First-principles data

[r2SCAN meta-GGA] monoclinic KAgAsCl₆ [C2, No. 5]: density ρ = 2.739 g/cm³, mean nearest-neighbour distance = 2.480 Å, a = 7.056 Å, lattice constant b = 11.37 Å, unit-cell parameter c = 6.593 Å, lattice parameter β (conventional cell) = 95.04 °
[PET-OMat-S (machine-learned potential)] tetragonal TaNbRh₄Al₆ [I4/mmm, No. 139]: GH = 86.49 GPa, VRH Young's modulus = 221.9 GPa, highest Gamma-point phonon wavenumber of the calculated cell = 372.1 1/cm, E_mix (ref. NbRh₂Al₃ and TaRh₂Al₃, both P4/mmm) = 1.839 meV atom⁻¹, ν_VRH = 0.283, polycrystalline P-wave velocity = 5.967 km/s
[DFT (PBEsol)] tetragonal CsKNa₂Te₂ [P4mm, No. 99], (110) plane strained biaxially by -1.2%: volume per atom = 36 Å³ per atom
[HISS] orthorhombic Rb₂Na₂HfTe₄ [C222, No. 21]: volume per atom = 44 Å³ per atom
[BLYP] orthorhombic BaCu₂HfS₄ [I222, No. 23] (remark: doubtful): me* = 0.86 mₑ
[DFT (PBEsol)] monoclinic Ti₃Zn₆Si₂Ge [C2/m, No. 12]: density of states N(E) averaged over approximately EF ± 0.4 eV = 0.352 states/eV per atom, GH = 80.79 GPa, VRH Young's modulus = 199.9 GPa, highest Gamma-point phonon wavenumber of the calculated cell = 344.7 1/cm, E_mix (ref. TiZn₂Si and TiZn₂Ge, both P4/mmm) = 1.391 meV atom⁻¹, ν_VRH = 0.237
[WC] tetragonal B₂NP [P-4m2, No. 115], (001) plane strained biaxially by -1%: volume per atom = 9 Å³ per atom
[HSE06 hybrid DFT] tetragonal MgIn₂Se₄ (magnesium indium selenide) [I422, No. 97]: computed band gap Eg = 0.6 eV
[DFT (PBEsol)] HfPdAgAl [F-43m], at 10 GPa (remark: without LO-TO splitting): highest phonon wavenumber at q = 0 (without LO–TO splitting) = 259 1/cm
[HSE06 hybrid DFT] anatase-type zirconia [I4₁/amd, No. 141], P = 4 GPa: a = 3.981 Å, unit-cell parameter c = 10.58 Å, density ρ = 4.881 g/cm³, mean nearest-neighbour distance = 2.055 Å, d_min(O–first shell) = 2.055 Å, longest O bond length in the first coordination shell = 2.134 Å; vs experiment: ZrO2 (phase not stated) at ambient pressure: density = 5.9 g/cm³ (ceramic, printed as specific gravity)
[r2SCAN meta-GGA] tetragonal Ga₅PAs₄ [I-4m2, No. 119]: a = 3.979 Å, unit-cell parameter c = 28.07 Å, density ρ = 5.075 g/cm³, mean nearest-neighbour distance = 2.429 Å
[BEEF-vdW] trigonal AlInWO₆ [P312, No. 149], +2% equibiaxial strain in (10-10), other strain components zero: computed minimum direct band gap = 2.273 eV
[PET-OMAD-S (machine-learned potential)] tetragonal Sc₆AlN₇ [I4/mmm, No. 139]: bulk modulus = 195 GPa
[HSE06 hybrid DFT] rhombohedral SnHfO₃ [R-3c, No. 167]: me* = 0.39 mₑ
[r2SCAN meta-GGA] rocksalt cadmium selenide: a = 5.691 Å, density ρ = 6.897 g/cm³, mean nearest-neighbour distance = 2.846 Å, mean Cd–neighbor distance (6 nearest neighbors) = 2.846 Å; vs experiment: CdSe (P63mc): density = 5.66 g/cm³
[HSE06 hybrid DFT] Mg2CdHgS2Se2 [Pmm2], +3% biaxial strain in the (010) plane, other dimensions held: computed band gap Eg = 1.9 eV
[r2SCAN meta-GGA] rhombohedral InGa₄P₂As₃ [R3m, No. 160]: min. optical phonon freq. at Γ (imag. as negative) = 43.65 1/cm, orientation-averaged phonon thermal conductivity at 300 K = 26.89 W/(m·K), κL (⊥ c, 300 K) = 30.46 W/(m·K), isotopically pure lattice thermal conductivity κ_pure at 300 K, averaged over x, y and z = 27.37 W/(m·K)
[HSE06 hybrid DFT] MgMn3STe3 [C2]: computed band gap Eg = 2.1 eV
[GFN1-xTB (tight binding)] YGa6AlN8 [P-42m]: volume per atom = 13 Å³ per atom
[SCAN+rVV10] rhombohedral RuCo₂Ni₂ [R-3m, No. 166] (remark: doubtful: it includes the strain energy of another functional's geometry): enthalpy of formation = 0.1 eV atom⁻¹
[PET-MAD-S 1.6 (machine-learned potential)] tetragonal Mg₂ZnO₃ [I4/mmm, No. 139], -1.2% [110] uniaxial strain: energy difference ΔE with respect to the unstrained lattice = 1.025 meV atom⁻¹, stress along the uniaxial loading direction (positive for tension) = -2.966 GPa
[PET-OMAD-S (machine-learned potential)] rhombohedral La₂Ge₂Se [R-3m, No. 166]: GH = 13.91 GPa, VRH Young's modulus = 38.91 GPa, c11 = 88.31 GPa, c12 = 59.92 GPa, c13 = 53.15 GPa, c33 = 72.60 GPa
[HISS] monoclinic NaLi₃B₂F₁₀ [C2/m, No. 12], (001) plane strained biaxially by +0.5%: computed band gap Eg = 10.8 eV
[SevenNet-l3i5+D3(BJ) (machine-learned potential)] cubic CaTiF₆ (calcium hexafluorotitanate) [Fm-3m, No. 225]: volume per atom = 18 Å³ per atom; vs experiment: CaTiF6 (R-3m): volume = 16.99 Å³/atom (diffraction)